PBE run on inverse spinel Cd2SnO4 [Imma] finished: lattice constant a = 6.506 Å, lattice constant b = 6.550 Å, lattice constant c = 9.556 Å
r2SCAN run on rock salt ScN [Fm3̄m, no. 225] finished: volume = 11.4 Å³ per atom; vs measured: volume = 11.46 Å³/atom (diffraction)